Computed values

PET-MAD-S 1.6 (machine-learned potential) gives Ge2Sn3 [R-3m] an atomic volume of 30 A^3/atom.

MACE-MPA-0 (machine-learned potential) gives LaSO [Cmce] (-1.5% uniaxial strain along [100]) (remark: without LO-TO splitting) an ω$_{max}$(Γ) of 469 cm-1. Measurements on unstrained LaSO (Cmce) find a highest zone-centre phonon of 498 cm⁻¹ (powder, Raman).

PBE gives rhombohedral MgZn$_{4}$O$_{5}$ [R3m] (-2.25% biaxial strain in the (0001) plane) an atomic volume of 12 A^3/atom.

PBE predicts that orthorhombic Mn$_{5}$FeSn$_{2}$ [Amm2] (at 15 GPa) has a magnetic moment per atom of 1.2 μB/atom.

PET-OMAD-S (machine-learned potential) predicts that Zn6WO8 [Fm-3m] (at 4 GPa) has an atomic volume of 10 A^3/atom.

revPBE predicts that wurtzite tin monocarbide (remark: doubtful: it includes the strain energy of another functional's geometry) has an E$_{f}$ of 0.8 eV atom⁻¹.

GW (G₀W₀@PBE) predicts that orthorhombic BaPbHf$_{2}$O$_{6}$ [Pmm2] has a calculated E$_{g}$ of 4.4 eV.

HSE06@PBE predicts that orthorhombic Ga$_{2}$AlP$_{3}$ [Imm2] has a calculated direct gap E$_{g}$,dir of 2.809 eV.

PBE+D3(BJ) predicts that trigonal Ga$_{2}$AlSb$_{3}$ [P3m1] has an atomic volume of 29 A^3/atom.

MACE-MPA-0 (machine-learned potential) predicts that monoclinic Zr$_{3}$Ti$_{2}$O$_{10}$ [C2/m] has an E$_{f}$ of -3.2 eV atom⁻¹.

r2SCAN predicts that tetragonal Si$_{3}$C$_{2}$Ge [I-4m2] has an E$_{f}$ of 0.1 eV atom⁻¹.

PBEsol gives HfZr3C4 [Pm-3m] (-2.4% biaxial strain in the (110) plane) an atomic volume of 12 A^3/atom.